| compound | symmetry | case | measured | method | remark | result |
|---|---|---|---|---|---|---|
| MgHgSe2 | I-42d | +2% uniaxial strain along [001], other dimensions held | - | PET-OMat-S (machine-learned potential) | without LO-TO splitting | highest zone-center phonon 265 cm⁻¹ |
| monoclinic scandium(III) telluride | #11 | - | Sc2Te3 (Fddd): volume = 29.41 Å³/atom (298 K, diffraction) | PET-OMat-S (machine-learned potential) | - | volume 30.7 Å³ per atom |
| monoclinic Mg<sub>3</sub>Zn<sub>3</sub>S<sub>2</sub>Te<sub>3</sub>Se | #8 | +2% uniaxial deformation along [010], cell otherwise fixed | - | r²SCAN | - | static dielectric constant 9.0 |
| LuPdSn | P-62m | - | - | MS1 | doubtful: it includes the strain energy of another functional's geometry | formation energy -1.00 eV per atom |
| tetragonal CaPtTe | #109 | - | - | HSE | - | density of states within about 0.2 eV of the Fermi level 0.210 states/eV per atom; elastic constant C11 101.4 GPa; elastic constant C12 43.20 GPa; elastic constant C13 61.20 GPa; elastic constant C33 150.1 GPa; elastic constant C44 -1.14 GPa |
| rhombohedral SrCaBi<sub>2</sub>O<sub>6</sub> | #146 | -2.25% isotropic strain within the (10-10) plane | - | PET-MAD-S 1.6 (machine-learned potential) | - | volume 14.8 Å³ per atom |
| Mg3TiRh4 | P4/mmm | - | - | r2SCAN+rVV10 | - | volume 14.5 Å³ per atom |
| monoclinic AgAl<sub>2</sub>S<sub>3</sub>I | #8 | - | - | MACE-MPA-0+D3(BJ) (machine-learned potential) | - | formation energy -0.91 eV per atom |
| tetragonal LiBaN | #131 | - | - | GGA-PBEsol | - | lowest optical phonon at the zone centre (negative if imaginary) 86.64 cm⁻¹ |
| monoclinic GaAl<sub>4</sub>BP<sub>6</sub> | #8 | - | - | PBEsol+D3(BJ) | - | hole mass (harmonic mean over directions) 0.371 m_e |
| alpha′-Ag<sub>3</sub>In | #221 | uniaxial strain ∥ [111]: -1% | - | BEEF-vdW | - | density of states within about 0.2 eV of the Fermi level 0.323 states/eV per atom; mean Fermi velocity 11.75 10⁵ m/s |
| orthorhombic InGa<sub>3</sub>N<sub>4</sub> | #25 | - | InGa3N4 (alloy, P63mc): band gap = 2.55 eV (film, 105 nm, 295 K, optical transmission) | HSE | - | computed smallest direct gap 2.045 eV |
| MgHfIrGa | F-43m | - | - | PBEsol+D3(BJ)-ATM | - | formation energy -0.59 eV per atom |
| tetragonal SrAgPtSi<sub>2</sub> | #119 | - | - | SevenNet-l3i5 (machine-learned potential) | without LO-TO splitting | highest zone-center phonon 340 cm⁻¹ |
| monoclinic SrCu<sub>2</sub>Sn<sub>2</sub> | #12 | uniaxial strain ∥ [001]: +2% | - | PET-MAD-S 1.6 (machine-learned potential) | - | volume 22.6 Å³ per atom |
| tetragonal MoAl<sub>3</sub>Cu<sub>2</sub> | #123 | - | - | PET-MAD-S 1.6 (machine-learned potential) | without LO-TO splitting | highest zone-center phonon 314 cm⁻¹ |
| 1T-palladium diselenide | - | under 5 GPa | PdSe2 (layered pentagonal, Pbca) at ambient pressure: band gap = 0.5 eV (optical transmission and reflection) | HSE | - | computed band gap 0.00 eV |
| rhombohedral MgZrN<sub>2</sub> | #166 | - | - | HSE | - | computed smallest direct gap 3.185 eV |
| In2SeS | P2/m | - | - | r²SCAN | - | volume 26.3 Å³ per atom |
| tetragonal Ag<sub>2</sub>CdZrS<sub>4</sub> | #121 | -1% isotropic strain within the (100) plane | - | mBEEF | - | volume 25.0 Å³ per atom |
| tetragonal MgTiPt<sub>6</sub> | #123 | - | - | SevenNet-0 (machine-learned potential) | without LO-TO splitting | highest zone-center phonon 242 cm⁻¹ |
| orthorhombic Sc<sub>2</sub>Se<sub>2</sub>Te | #71 | +0.5% isotropic strain within the (100) plane | - | r²SCAN | - | energy relative to the unstrained cell 0.387 meV/atom; mean in-plane stress, positive in tension 0.537 GPa |
| InGa2N3 | P3m1 | +1.2% biaxial strain in the (0001) plane | - | SevenNet-l3i5 (machine-learned potential) | - | volume 13.4 Å³ per atom |
| rhombohedral Ge<sub>3</sub>Sn | #160 | - | - | PET-OMAD-S (machine-learned potential) | metallic, and in good metals electrons carry most of the heat; the lattice part leaves out scattering by electrons, so may be too high | mean lattice thermal conductivity at 300 K 17.20 W/(m K); lattice thermal conductivity across the c axis at 300 K 17.52 W/(m K); lattice thermal conductivity along the c axis at 300 K 16.55 W/(m K); mean lattice thermal conductivity at 300 K with a single isotope of each element 18.33 W/(m K) |